vdW-DF3-opt2 gives baddeleyite-type HfO2 a volume of 12 Å³ per atom. Experimentally, HfO2 (P21/c) has a volume of 11.53 Å³/atom (diffraction). PET-OMat-S (machine-learned potential) gives wurtzite ZnO (space group P63mc) (+2% uniaxial strain along [11-20]) a volume of 12 Å³ per atom. Experimentally, unstrained ZnO (P63mc) has a volume of 11.90 Å³/atom (293 K, diffraction). PET-OMat-S (machine-learned potential) predicts that AlNb2Sc (space group #123) has a volume of 19 Å³ per atom. PBEsol gives V6Zn2C (space group I4/mmm) a volume of 12 Å³ per atom. HSE06 predicts that CdSe4TeZn4 (space group #160) (pressurized to 0.5 GPa) has a volume of 25 Å³ per atom. revPBE0 gives In7As2Sb5 (space group R3m) (-1.5% uniaxial strain along [11-20]) a volume of 33 Å³ per atom. PBEsol predicts that In2MgO6Zn2 (space group #160) has a volume of 13 Å³ per atom. PET-OMAD-S (machine-learned potential) gives O8TaVY2 (space group #119) a volume of 14 Å³ per atom. r²SCAN gives MgO5Zn4 (space group #160) a volume of 12 Å³ per atom. r²SCAN gives CsHgNaTe2 (space group #119) a volume of 37 Å³ per atom. r2SCAN+D3(BJ) gives Cs3F3O3W (space group #146) a volume of 21 Å³ per atom. HSE06 gives HfIr2Zn (space group P4/mmm) a volume of 15 Å³ per atom.